MACE-MPA-0 (machine-learned potential) run on CoIn2Ni [P4/mmm] finished: second-order elastic constant C44 = 71.67 GPa
DFT-PBEsol run on samarium oxychloride [P4/nmm, tetragonal], (110) in-plane biaxial strain of +0.8% finished: computed band gap E_g = 0.00 eV; vs experiment: unstrained SmOCl (tetragonal layered, DyOCl-type, P4/nmm): optical gap = 4.74 eV (powder, diffuse reflectance spectroscopy)
SevenNet-0 (machine-learned potential) run on LiScN2O7 [C2] finished: frequency of the lowest Γ-point optical mode (negative values denote imaginary frequencies) = -442.4 1/cm
DFT-PBE run on AuCaAs [P63/mmc, hexagonal] finished: computed band gap E_g = 0.00 eV
DFT-PBEsol run on Al3GaAs4 [R3m, rhombohedral] finished: mean atomic volume = 23.3 Å3/atom
DFT-r2SCAN run on Hf3Sr2BaO9 [P-3m1, trigonal] finished: computed minimum direct energy gap = 4.508 eV
SevenNet-l3i5+D3(BJ) (machine-learned potential) run on SnMgO2 [P4mm] finished: mean atomic volume = 16.6 Å3/atom
bond-order (force field) run on Cd3SeTe2 [P3m1, trigonal], under 6 GPa pressure finished: frequency of the lowest Γ-point optical mode (negative values denote imaginary frequencies) = 40.24 1/cm
PET-OMAD-S+D3(BJ) (machine-learned potential) run on Cs3Bi [Fm-3m], at 2 GPa finished: mean atomic volume = 38.9 Å3/atom
PBE+D3(BJ) run on InGaAsSb [R3m], +1% uniaxial strain along [0001] finished: computed band gap E_g = 0.00 eV
rigid-ion Morse (force field) run on ZnMg4O5 [R-3m, rhombohedral] finished: second-order elastic constant C44 = 99.95 GPa, ν (Hill average) = 0.251, polycrystalline longitudinal sound velocity = 8.516 km/s, aggregate shear-wave velocity V_S = 4.911 km/s, Debye temperature from elastic wave velocities = 768.4 K
DFT-PBE run on AlGaIn2S6 [P-6m2, hexagonal], under 1 GPa pressure finished: harmonic mean of the directional hole effective masses = 0.836 mₑ
PET-OMAD-S (machine-learned potential) run on Cd2BaP2 [P-3m1, trigonal] finished: mean atomic volume = 24.8 Å3/atom
PET-OMat-S (machine-learned potential) run on InKSe2 [I-42d, tetragonal], (001) biaxial strain, ε_∥ = +2%, ε_⊥ = 0 finished: energy difference ΔE with respect to the unstrained lattice = 5.126 meV/atom, ⟨σ_∥⟩ (tension positive) = 1.124 GPa
DFT-PBEsol run on Ga2Au [P4/mmm, tetragonal] finished: D(E) averaged from about 0.2 eV below to about 0.2 eV above E_F = 0.317 states/eV per atom
GFN1-xTB (tight binding) run on Ge2Si [P3m1, trigonal], +1% strain applied along the [11-20] axis finished: mean atomic volume = 23.6 Å3/atom
PBE+D3(BJ) run on 4H-tin disulfide finished: bulk elastic modulus = 35 GPa; vs experiment: SnS2 (berndtite, P-3m1): bulk modulus = 29 GPa (single crystal, isothermal, linear P-V fit to 5 GPa, static compression)
DFT-PBEsol run on SnGeO4, nanosheet, uniaxial ε = -1.6% along the shortest lattice translation finished: computed band gap E_g = 3.14 eV
r²SCAN+rVV10 run on W3MoGeSi7 [Cm], +3.6% biaxial strain in the (001) plane finished: D(E) averaged from about 0.4 eV below to about 0.4 eV above E_F = 0.131 states/eV per atom
DFT-PBEsol run on B4N3P [Cm, monoclinic] finished: polycrystalline longitudinal sound velocity = 13.72 km/s, aggregate shear-wave velocity V_S = 8.777 km/s, Debye temperature from elastic wave velocities = 1482 K
DFT-PBE run on VTiHfN3 [C2/c, monoclinic] (remark: doubtful) finished: net magnetization = 0.10 μB/atom
DFT-PBEsol run on CoRh [R-3m, rhombohedral], +1.6% strain applied along the [0001] axis finished: lattice parameter along the a axis = 2.597 Å, c = 12.68 Å, crystallographic density D_x = 10.89 g cm⁻³, average nearest-neighbor distance = 2.591 Å, shortest center-to-vertex distance in the Co coordination polyhedron = 2.591 Å, distance from Co to its farthest first-shell neighbor = 2.597 Å
DFT-PBE run on WMo3O12 [Pm] finished: computed minimum direct energy gap = 2.180 eV
DFT-PBEsol run on Ti3TaSi4 [Pmmm, orthorhombic], +2% strain applied along the [001] axis finished: distance from Si to its farthest first-shell neighbor = 2.906 Å, mean ε_trans = -0.819 %
Tersoff (force field) run on hexagonal-diamond germanium [P63/mmc, hexagonal], -0.75% strain applied along the [11-20] axis finished: energy difference ΔE with respect to the unstrained lattice = 0.587 meV/atom, uniaxial normal stress (compression negative) = -1.093 GPa
DFT-PBEsol run on Sc4CN3 [Pm-3m, cubic] finished: E_f = -1.60 eV per atom
HSE06@PBE run on Ga6Te3SeS2, nanosheet finished: computed band gap E_g = 2.25 eV
DFT-r2SCAN run on SrSiAs [R3] (remark: doubtful: it includes the strain energy of another functional's geometry) finished: E_f = -0.53 eV per atom
DFT-PBEsol run on yttrium antimonide [Fm-3m, cubic], constrained to the ScSb lattice (remark: without LO-TO splitting) finished: highest phonon wavenumber at q = 0 (without LO–TO splitting) = 221 1/cm
DFT-PBEsol run on Fe2Pt3Ni3 [Pmmm] finished: lattice parameter along the a axis = 3.731 Å, length of lattice vector b = 3.744 Å, c = 7.215 Å, crystallographic density D_x = 14.38 g cm⁻³, average nearest-neighbor distance = 2.577 Å
HSE06@PBE run on GeSiO4 [P321, trigonal], (0001) in-plane biaxial strain of -0.8% finished: computed minimum direct energy gap = 5.955 eV
PBE0@PBE run on ReO3-type tungsten trioxide finished: computed minimum direct energy gap = 3.791 eV; vs experiment: WO3 (P21/c): smallest direct gap = 3.5 eV (direct optical gap, photoelectrochemical)